rev-vdW-DF2 run on c-Na3SbS4, [111] axis strained uniaxially by +1% (remark: doubtful: the differences between the cells may be largely numerical noise or rounding) finished: volume = 23.0 Å³ per atom [experiment: unstrained Na3SbS4 (P-421c): volume 23.39 Å³/atom (diffraction)]
PBE0@PBE run on As4Se3S3, freestanding sheet, uniaxial strain of +4% parallel to the shortest primitive vector, no Poisson relaxation finished: calculated smallest direct gap = 3.631 eV
DFT-LDA run on PbCdS2O6 [Pm, no. 6], [001] axis strained uniaxially by +2% finished: volume = 12.7 Å³ per atom
DFT (PBE) run on Co8Si3Ge [Pm] finished: shortest distance from Ge to its first shell of neighbours = 2.339 Å, longest distance from Ge to its first shell of neighbours = 2.605 Å